Simulation summary

According to DFT (PBEsol), MnFeCo2Ni4 (Pmm2) (applied [010]–[001] shear of +3%) has a density of states within about 0.2 eV of the Fermi level of 0.985 states/eV per atom, a spin polarisation near the Fermi level of -9.03 %, a largest spin moment on one atom of 2.894 μB, an energy relative to the unstrained cell of 4.522 meV/atom and a shear stress of 4.575 GPa.
At the PBE+D3(BJ) level, Mg2CaHgO4 (R3m) (under 15 GPa) shows a volume of 11 Å³ per atom.
At the EAM (force field) level, FePdCo2 (I4/mmm) ((001) in-plane biaxial strain of +1.2%) shows a volume of 12 Å³ per atom.
At the DFT (PBE) level, NiPd2Zn (P4/mmm) (in the NiCu2Zn lattice) shows a net moment of 0.0 μB per atom.
When Cu (Fm-3m) is measured, the volume is 11.81 Å³/atom (diffraction). At the DFT (PBEsol) level, fcc Cu shows a volume of 11 Å³ per atom.
At the DFT (PBE) level, KYF4 (R-3m) shows a mean electron mass of 0.56 electron masses.
According to PET-MAD-S 1.6 (machine-learned potential), HfZr2Ti2N5 (R-3m) has an elastic constant C44 of 178.9 GPa, a Poisson's ratio (Hill average) of 0.236, a longitudinal speed of sound in a polycrystal of 7.220 km/s, a transverse speed of sound in a polycrystal of 4.242 km/s and an elastic Debye temperature of 629.0 K.
According to PBE+D3(BJ), SnZnO2 (P4mm) (remark: doubtful) has a mean electron mass of 0.32 electron masses.
Measurements on NiGe (Pnma) find a volume of 13.40 Å³/atom (diffraction). At the r2SCAN meta-GGA level, NiGe (P6_3/mmc) shows a volume of 14 Å³ per atom.
At the PET-OMat-S (machine-learned potential) level, Ni2In3Al (Cmmm) shows an energy of formation of -0.2 eV per atom.
At the BLYP level, B2 TiPt shows a density of states within about 0.2 eV of the Fermi level of 1.573 states/eV per atom and a mean Fermi velocity of 3.561 10⁵ m/s.
According to DFT (PBE), Cs6NiCdO2 (P-6m2) has a net moment of 0.0 μB per atom.